{"formula": "Sb2Se2Te", "sg": "R-3m, no. 166", "case": "-1% axial strain in the [0001] direction", "expt.": "unstrained Sb2Se2Te (tetradymite type, R-3m): a = 4.105 Å", "xc": "rev-vdW-DF2", "a [angstrom]": 4.168, "lattice parameter c [angstrom]": 28.70, "mass per unit volume [g/cm³]": 6.104, "average distance from each atom to its closest neighbor [angstrom]": 2.906, "minimum first-shell distance around Sb [angstrom]": 2.840, "maximum distance from Sb to its first-shell neighbors [angstrom]": 3.166}
{"formula": "GaAlNP", "sg": "Pmc21", "xc": "GGA-PBEsol", "remark": "doubtful: the gap is so narrow that the bands may be crossed or inverted", "computed minimum direct energy gap [eV]": 0.250}
{"formula": "tantalum arsenide (TaAs)", "sg": "I41md, no. 109", "case": "+0.5% axial strain in the [001] direction", "xc": "AM05", "strain energy Es [meV per atom]": 0.271, "uniaxial stress σ (positive in tension) [GPa]": 1.037}
{"formula": "yttrium titanium nitride (YTi2N3)", "sg": "I4/mmm, no. 139", "case": "at 3 GPa", "xc": "GGA-PBEsol", "electronic DOS in a window of about ±0.2 eV centered on the Fermi energy [states/eV per atom]": 0.393}
{"formula": "NbIrCo", "sg": "P63/mmc", "xc": "PET-OMAD-S (machine-learned potential)", "remark": "without LO-TO splitting", "maximum zone-center phonon frequency (no LO-TO splitting) [1/cm]": 252}
{"formula": "Mn-Fe-In compound Mn2FeIn", "sg": "P4/mmm, no. 123", "xc": "HSE", "remark": "doubtful", "formation energy from the elements [eV atom⁻¹]": 0.0}
{"formula": "Nb-Pt compound Nb7Pt", "sg": "P4/mmm, no. 123", "xc": "rev-vdW-DF2", "mean atomic volume [Å3/atom]": 18}
{"formula": "gold copper fluoride (AuCuF6)", "sg": "R-3, no. 148", "xc": "r²SCAN", "remark": "doubtful", "isotropic average of the lattice thermal conductivity tensor at room temperature [W/m·K]": 3.388, "lattice thermal conductivity κ⊥ (normal to c) at room temperature [W/m·K]": 3.002, "κL along the c axis at room temperature [W/m·K]": 4.162, "mean κ_lat of the monoisotopic crystal at room temperature [W/m·K]": 3.389}
{"formula": "Sc-Co-Zn compound ScCo4Zn", "sg": "F-43m, no. 216", "case": "+1.5% axial strain in the [111] direction", "xc": "GGA-PBEsol", "remark": "without LO-TO splitting", "maximum zone-center phonon frequency (no LO-TO splitting) [1/cm]": 375}
{"formula": "Ta-Cu compound TaCu3", "sg": "P63/mmc, no. 194", "xc": "DFT-LDA", "mean atomic volume [Å3/atom]": 13}
{"formula": "B2GeMgO6", "sg": "R-3, no. 148", "case": "+1.5% isotropic strain within the (11-20) plane", "xc": "HISS+SOC", "computed VBM–CBM gap [eV]": 7.5}
{"formula": "barium aluminum bismuth oxide (Ba2AlBiO6)", "sg": "Fm-3m, no. 225", "xc": "HSE", "average electron effective mass [m₀]": 0.19}
{"formula": "titanium selenide (TiSe2)", "sg": "P63mc, no. 186", "case": "+0.8% isotropic strain within the (0001) plane", "expt.": "unstrained TiSe2 (1T, normal state (1x1x1), P-3m1): band gap = 0.08 eV (300 K, ARPES)", "xc": "rVV10", "computed VBM–CBM gap [eV]": 0.0}
{"formula": "zirconium gallium silicide (Zr4GaSi)", "sg": "I422, no. 97", "xc": "WC", "mean atomic volume [Å3/atom]": 19}
{"formula": "potassium indium iodide (K3In2I5)", "sg": "I4/mmm, no. 139", "xc": "GGA-PBEsol", "mean atomic volume [Å3/atom]": 41}
{"formula": "O4PbSi", "sg": "P2/c, no. 13", "case": "with the lattice vectors of SnSiO4", "xc": "rVV10", "computed VBM–CBM gap [eV]": 1.4}